Computed values

r2SCAN meta-GGA gives NaBaZrSbO6 (space group P4/nmm) a formation energy of -2.7 eV/atom.

r2SCAN meta-GGA predicts that Na13Nb4O17 (space group P-1) (remark: the magnetic order is undecided) has a maximum local moment m_max of 0.84 μ_B.

r2SCAN meta-GGA predicts that ReC12As3N12F32 (space group P1) has a bulk modulus B0 of 6 GPa.

r2SCAN meta-GGA predicts that PbY2O5 (space group Pnma) has a calculated lowest direct bandgap of 2.08 eV.

r2SCAN meta-GGA predicts that ScAgAl3 (space group Cmmm) has a density of 4.45 g/cm^3, a signed distance to the hull of all other phases (positive above) of 155 meV atom⁻¹, a cohesive energy (E_coh) of 3.76 eV/atom and a DOS at EF of 0.55 per eV per atom.

r2SCAN+rVV10 gives BiIn2O3F3 (space group Pnma) a cell volume per atom of 14 Å3/atom.

r2SCAN+rVV10 gives the (31-3) surface of Al3BN4 (space group Cm) a surface energy σ of 2.1 J/m^2.

r2SCAN meta-GGA gives K12Ir4O17 (space group Pmm2) (remark: the crystal is unstable) an O2 release energy of 0.63 eV per molecule.

r2SCAN meta-GGA predicts that TlTa6S4 (space group P21/c) has a cell volume per atom of 21 Å3/atom.

the study of doping limits (r2SCAN, against HSE06's band edges) gives CdSnO3 (space group Pnma) a p-type Fermi-level pinning energy above the valence-band maximum of 1.67 eV and an n-type doping limit below the conduction band minimum of -1.39 eV.

r2SCAN+U predicts that Ba8V7O22 (space group C2/m) has a bulk modulus B0 of 96 GPa.

r2SCAN+rVV10 predicts that CsSc3Te5 (space group P21/m) has a modulus of rigidity of 19 GPa and a Young's modulus of 49 GPa.

r2SCAN meta-GGA gives Pt3Sb2 (space group Ibam) a bulk modulus B0 of 149 GPa.

r2SCAN meta-GGA predicts that Sr2CuGaO3S (space group P4/nmm) has a bulk modulus B0 of 104 GPa.

DD-r2SCANH with spin-orbit coupling predicts that Ba2Ge5Si3O18 (space group P-6) has a calculated bandgap of 7.2 eV.

r2SCAN meta-GGA predicts that Y2BiN (space group P4/nmm) has a net spin moment of 0.0 Bohr magnetons per atom.

r2SCAN+rVV10 predicts that the (010) surface of Pd8Au7In3 (space group Cmmm) has a surface energy σ of 1.6 J/m^2.

r2SCAN meta-GGA predicts that TiNi2Pd (space group P4/mmm) has a bulk modulus B0 of 207 GPa.

r2SCAN with independent particles and r2SCANh's gap, where absorption reaches 1 per μm predicts that WN2 (space group P6422) (gap: own, wavelength: 1000, thickness: 500) (remark: by direct transitions alone, 0.25 eV above the indirect gap) has a photon energy at which the absorption coefficient reaches 1 μm⁻¹ of 1.90 eV.

r2SCAN meta-GGA predicts that Ni3Pt2Be4 (space group I4/mmm) (remark: the magnetic order is undecided) has a net spin moment of 0.0 Bohr magnetons per atom.

r2SCANh predicts that wolframite InTaO4 (space group P2/c) has a cell volume per atom of 12 Å3/atom. When InTaO4 (P2/c) is measured, the volume is 11.98 Å³/atom (diffraction).

r2SCAN+rVV10 predicts that the (021) surface of K3SbO4 (space group P2/c) has a surface energy σ of 0.6 J/m^2.

an optimally tuned hybrid (PBE-based) predicts that K2BiS2 (space group P-1) has a tuned fraction of short-range exact exchange of 30.3 % and a spatial spread of the Wannier orbital on which the hybrid functional is tuned of 2.09 Å².

HSE06 hybrid DFT gives SrAcAlTiO6 (space group F-43m) a formation energy of -3.3 eV/atom.

r2SCAN+rVV10 gives Cs3SbO4 (space group Pnma) a bulk modulus B0 of 31 GPa.

HSE06, as a correction to r2SCAN+rVV10 predicts that the (001) surface of tetragonal spinel Zn2GeO4 has a HSE06 ionization potential of 7.27 eV and a HSE06 electron affinity of the most stable surface of 3.47 eV.

r2SCAN meta-GGA predicts that VNiSi (space group P-62m) has a cell volume per atom of 12 Å3/atom.

r2SCAN meta-GGA predicts that the (010) surface of Mn3N (space group Cmmm) (remark: on (010), O next to Mn, H to Mn and N) has a r²SCAN barrier height Eb for dissociative chemisorption of gaseous H2O of 0.43 eV, a dissociation barrier of adsorbed H2O (r2SCAN) of 0.78 eV and a H2O dissociation TS energy (r2SCAN) of 0.43 eV.

r2SCAN meta-GGA gives Ir6BeGa4Al (space group P21) a cell volume per atom of 14 Å3/atom.

r2SCAN meta-GGA predicts that KCu4As2 (space group R-3m) has a formation energy of -0.2 eV/atom.

r2SCAN meta-GGA predicts that Rh3Pt8Ge (space group P-3m1) has a density of 18.08 g/cm^3, a signed distance to the hull of all other phases (positive above) of 55 meV atom⁻¹, a cohesive energy (E_coh) of 5.56 eV/atom and a DOS at EF of 1.18 per eV per atom.

r2SCAN meta-GGA predicts that Hf5Si4 (space group Pnma) has a formation energy of -0.8 eV/atom.